{"compound": "Ag₂HfBr₂Cl₄", "space_group": "C2/m", "method": "r2SCAN+rVV10", "average volume per atom [Å³ per atom]": 26.4}
{"compound": "calcium aluminum bismuth oxide Ca₂AlBiO₆", "space_group": "R3", "method": "DFT (r2SCAN)", "remark": "without LO-TO splitting", "maximum zone-center phonon frequency (no LO-TO splitting) [cm⁻¹]": 624}
{"compound": "cesium copper fluoride CsCuF₅", "space_group": "C2/m", "system": "constrained to the CsAgF₅ lattice", "method": "DFT-PBEsol", "remark": "without LO-TO splitting", "maximum zone-center phonon frequency (no LO-TO splitting) [cm⁻¹]": 649}
{"compound": "WPtRh", "space_group": "I4mm", "method": "hybrid DFT (HSE06)", "ΔE_f [eV atom⁻¹]": -0.30}
{"compound": "ZrGe₂C₃", "space_group": "Imm2", "method": "DFT-PBEsol", "crystal density [g/cm3]": 5.661, "average nearest-neighbor distance [angstrom]": 2.013, "a-axis length [angstrom]": 3.320, "b [angstrom]": 10.22, "unit-cell parameter c [angstrom]": 4.710, "average nearest-neighbor distance at the 4-coordinate Ge site [angstrom]": 1.998}
{"compound": "lithium vanadium iodide LiVI₃", "space_group": "P6₃/mmc", "method": "B3LYP", "remark": "not the ground state", "lowest zone-centre optic mode frequency (negative when imaginary) [cm⁻¹]": -179.8}
{"compound": "In2AlSb3", "space_group": "P3m1", "method": "HISS", "calculated minimum vertical band gap [eV]": 1.112}
{"compound": "Ti-Ir-Ni-Al compound Ti₃Ir₂NiAl₃", "space_group": "P-62m", "system": "(0001) in-plane biaxial strain of +3%", "method": "DFT-PBEsol", "D(E) averaged from about 0.2 eV below to about 0.2 eV above E_F [states/eV per atom]": 0.564, "strain energy E_s [meV/atom]": 25.55, "mean in-plane stress (negative in compression) [GPa]": 8.898}
{"compound": "AlB2-type zirconium diboride", "method": "PET-MAD-S 1.6 (machine-learned potential)", "ΔE_f [eV atom⁻¹]": -1.07, "experiment": "formation enthalpy -322.6 kJ/mol (single crystal, 298.15 K, recommended value)"}
{"compound": "zirconium cobalt nickel silicide ZrCoNiSi₂", "space_group": "I-4m2", "method": "hybrid DFT (HSE06)", "D(E) averaged from about 0.2 eV below to about 0.2 eV above E_F [states/eV per atom]": 0.242, "electron spin polarization in an energy window around E_F [%]": 16.74, "Hill-averaged shear modulus G_H [GPa]": 103.7, "Hill-averaged Young's modulus [GPa]": 259.2, "C11 [GPa]": 290.7, "C12 [GPa]": 97.53}
{"compound": "MgAl2O4", "space_group": "Cmcm", "system": "+1.5% uniaxial strain along [100]", "method": "DFT-PBEsol", "average volume per atom [Å³ per atom]": 8.7, "experiment": "unstrained MgAl2O4 (Fd-3m): volume 9.87 Å³/atom (diffraction)"}
{"compound": "Zr-Ni compound ZrNi₅", "space_group": "Cmmm", "system": "+0.8% [010] uniaxial strain", "method": "EAM (force field)", "strain energy E_s [meV/atom]": 0.214, "σ (uniaxial, tension positive) [GPa]": 0.711}
{"compound": "Mg₄ZnS₄Te", "space_group": "Imm2", "method": "hybrid DFT (HSE06)", "remark": "doubtful", "hole effective mass m_h* harmonically averaged over directions [mₑ]": 0.572}
{"compound": "palladium telluride Pd₈Te", "space_group": "I4/mmm", "system": "+1% [001] uniaxial strain", "method": "DFT-PBEsol", "lowest zone-centre optic mode frequency (negative when imaginary) [cm⁻¹]": 75.84}
{"compound": "Ac2NSeI", "space_group": "C2/m", "method": "DFT-PBEsol", "ΔE_f [eV atom⁻¹]": -1.74}
{"compound": "barium gallium tantalum oxide Ba₂GaTaO₆", "space_group": "Fm-3m", "method": "DFT-PBEsol", "remark": "doubtful", "electron effective mass m* [mₑ]": 1.14}